Calculated properties

* rock-salt ScAs, P = 15 GPa: PET-OMAD-S (machine-learned potential) Voigt–Reuss–Hill shear modulus 65.31 GPa, modulus of elasticity (Hill average) 171.0 GPa, elastic stiffness c11 359.9 GPa, elastic stiffness c12 43.68 GPa, elastic stiffness c44 32.62 GPa, Voigt-Reuss-Hill Poisson ratio ν$_{VRH}$ 0.309
* ordered BaSe$_{0.5}$S$_{0.5}$ in No. 123: DFT (LDA) Voigt–Reuss–Hill shear modulus 25.67 GPa, modulus of elasticity (Hill average) 65.20 GPa, maximum zone-centre vibrational frequency of the computational cell 153.0 cm⁻¹, BaS–BaSe mixing energy (Fm$\bar{3}$m endmembers as reference) 12.68 meV/atom, Voigt-Reuss-Hill Poisson ratio ν$_{VRH}$ 0.270, longitudinal sound velocity v$_l$ (polycrystalline) 4.071 km/s
* zinc-blende GaN in F-43m: PET-OMAD-S (machine-learned potential) Voigt–Reuss–Hill shear modulus 99.98 GPa, modulus of elasticity (Hill average) 252.9 GPa, elastic stiffness c11 260.4 GPa, elastic stiffness c12 138.8 GPa, elastic stiffness c44 139.5 GPa, maximum zone-centre vibrational frequency of the computational cell 656.2 cm⁻¹; vs measured: C11 = 285 GPa (4.7 K, picosecond acoustics); GaN (F-43m): Young's modulus = 293 GPa (film, Berkovich nanoindentation), C12 = 149 GPa (film, 515 nm, 295 K, surface Brillouin scattering), C44 = 157.7 GPa (film, 515 nm, 295 K, surface Brillouin scattering); GaN (hexagonal, P63mc): shear modulus = 121 GPa (Voigt average of measured single-crystal stiffnesses)
* ordered Hf$_{0.25}$Ti$_{0.75}$H$_2$ in No. 139: PET-OMAD-S (machine-learned potential) (remark: doubtful: it relaxed to a cell whose proportions differ from the given one's by over 8%) Voigt–Reuss–Hill shear modulus 17.69 GPa, modulus of elasticity (Hill average) 51.04 GPa, elastic stiffness c11 155.8 GPa, elastic stiffness c12 147.5 GPa, elastic stiffness c13 140.6 GPa, elastic stiffness c33 165.0 GPa
* NaI in Fm-3m: DFT (LDA) Voigt–Reuss–Hill shear modulus 10.71 GPa, modulus of elasticity (Hill average) 27.45 GPa, elastic stiffness c11 44.78 GPa, elastic stiffness c12 8.99 GPa, elastic stiffness c44 7.50 GPa, Voigt-Reuss-Hill Poisson ratio ν$_{VRH}$ 0.281; vs measured: shear modulus = 8.4 GPa, Young's modulus = 21.85 GPa (NaCl structure, polycrystal, 298 K, Voigt-Reuss-Hill average of single-crystal constants, from single-crystal elastic constants), C11 = 30.1 GPa (at 300 K, on a single crystal), C12 = 9.15 GPa (NaCl type, single crystal, 298 K, adiabatic), C44 = 7.34 GPa (rocksalt), Poisson's ratio = 0.28
* NaCl-type LiH: DFT-PBE Voigt–Reuss–Hill shear modulus 42.54 GPa, modulus of elasticity (Hill average) 91.73 GPa, elastic stiffness c11 82.86 GPa, elastic stiffness c12 12.93 GPa, elastic stiffness c44 48.50 GPa, Voigt-Reuss-Hill Poisson ratio ν$_{VRH}$ 0.078; vs measured: shear modulus = 35.6 GPa (powder, ultrasonic pulse-echo), Young's modulus = 76 GPa (polycrystal, 298 K, 7Li isotope, ultrasound), C11 = 63.6 GPa (single crystal, ultrasonic sound velocity), C12 = 14.93 GPa (single crystal, 298 K, 7Li isotope, adiabatic), C44 = 46.2 GPa (NaCl type, single crystal, 298 K, 7Li isotope, ultrasonic), Poisson's ratio = 0.106 (isotropic average of measured elastic constants)
* zinc-blende AlP in No. 216: PET-OMAD-S (machine-learned potential) Voigt–Reuss–Hill shear modulus 42.80 GPa, modulus of elasticity (Hill average) 109.5 GPa, elastic stiffness c11 121.1 GPa, elastic stiffness c12 63.56 GPa, elastic stiffness c44 55.87 GPa, maximum zone-centre vibrational frequency of the computational cell 431.4 cm⁻¹
* Ca2Pb in Fm-3m: DFT-PBEsol Voigt–Reuss–Hill shear modulus 20.29 GPa, modulus of elasticity (Hill average) 49.92 GPa, elastic stiffness c11 62.54 GPa, elastic stiffness c12 14.98 GPa, elastic stiffness c44 18.25 GPa